Calculated properties

cubic SrNbO3, under 5 GPa / PET-OMat-S (machine-learned potential) / mean atomic volume: 13.3 Å^3/atom; vs expt.: SrNbO3 (Pnma) at ambient pressure: volume 13.07 Å³/atom (diffraction)
ferroelectric LN in R3c, #161, starting from the monoclinic Cc structure / GGA-PBE / mean atomic volume: 10.9 Å^3/atom; vs expt.: volume 10.63 Å³/atom (293 K, diffraction)
ordered Zn2Ge0.5Si0.5O4 in I-4, #82 / r²SCAN / theoretical electronic band gap: 2.98 eV
ordered CuCl0.5Br0.5 in P3m1, #156 / r²SCAN / mean atomic volume: 21.1 Å^3/atom
Ag5NiF8 in R-3m, #166 / PBE+U / net magnetic moment μ: 0.21 μB per atom
Ag in Fm-3m, at 12 GPa / GGA-PBEsol / cell length a: 3.946 Å / crystallographic density Dx: 11.66 g cm⁻³ / mean nearest-neighbor separation: 2.790 Å / shortest Ag nearest-neighbour distance: 2.790 Å / longest Ag bond length in the first coordination shell: 2.790 Å / ΔV/V0: -7.705 %; vs expt.: Ag (Fm-3m) at ambient pressure: a = 4.08 Å (photographic X-ray diffraction), density 10.5 g/cm³ (pure)
PbGaAlTe4 in I222, #23 / GGA-PBE (remark: doubtful) / hole effective mass (harmonic mean over directions): 0.331 m₀
ordered In0.5Ga0.5Sb in P3m1, #156 / r²SCAN (remark: without LO-TO splitting) / ω_max(Γ): 206 cm^-1
willemite-II trisilicon tetranitride, +2.4% strain applied along the [111] axis / GGA-PBE / mean atomic volume: 9.9 Å^3/atom; vs expt.: unstrained Si3N4 (P63/m): volume 10.40 Å³/atom (295 K, diffraction)
LiCo2 in P63/mmc, #194, FM spin arrangement / GGA-PBEsol / electronic density of states near the Fermi level (within about 0.4 eV): 1.008 states/eV per atom / spin polarization near EF: -56.47 % / largest on-site spin moment: 1.574 Bohr magnetons
MgCr6Al2GaAs3 in P-6m2, #187, ε_biax = -1% in the (0001) plane / GGA-PBE / mean atomic volume: 13.9 Å^3/atom
WTe2 (tungsten telluride), atomically thin sheet, uniaxial strain of -1.6% in the sheet plane, transverse to the shortest primitive vector / GGA-PBEsol / mean nearest-neighbor separation: 2.698 Å / thickness between the outermost atoms: 3.641 Å / shortest W nearest-neighbour distance: 2.698 Å / longest W bond length in the first coordination shell: 2.708 Å / in-plane transverse strain: 0.257 %
3R-MoSSe, under 1 GPa / DFT-LDA / theoretical electronic band gap: 0.56 eV; vs expt.: MoSSe (P3m1): optical gap 1.68 eV (film, 1 layer, photoluminescence)
FeCoSi6P6 in P21, #4 / GGA-PBE / net magnetic moment μ: 0.07 μB per atom
cubic Laves phase LaAl2 in Fd-3m / PW91 / lowest optical-branch frequency at the BZ center (negative for an imaginary mode): 104.6 cm^-1
ordered W0.5Mo0.5Se1.5Te0.5 in P3m1, #156, -1.6% strain applied along the [0001] axis / PBE+D3(BJ) / mean atomic volume: 20.6 Å^3/atom
wurtzite mercuric sulfide, in the CdS lattice / PBE0 / theoretical electronic band gap: 1.16 eV; vs expt.: unstrained HgS (α (cinnabar, hexagonal), P3121): band gap 2.0 eV
ordered BaZr0.5Ti0.5O3 in Amm2, #38 / GGA-PBE (remark: doubtful) / hole effective mass (harmonic mean over directions): 1.347 m₀
HfCo3 in R-3m, #166 / GGA-PBEsol / ΔHf: -0.22 eV atom⁻¹
ordered CuSe0.5Te0.5 in P-6m2, #187, -0.8% strain applied along the [0001] axis / DFT-LDA (remark: without LO-TO splitting) / ω_max(Γ): 204 cm^-1
ZrWTi2Si4 in Pmm2, #25 / GGA-PBE / ΔHf: -0.36 eV atom⁻¹
ordered BaHf0.75Zr0.25S3 in P-1, #2, -3% strain applied along the [001] axis / r²SCAN (remark: doubtful: the result may have an error that comes from the set-up or the analysis) / average electron effective mass: 0.35 m₀
Mn3Ta4O13 in Cm, #8 / r²SCAN / largest on-site spin moment: 4.490 Bohr magnetons
YNi5 in P6/mmm, #191 / WC / net magnetic moment μ: 0.23 μB per atom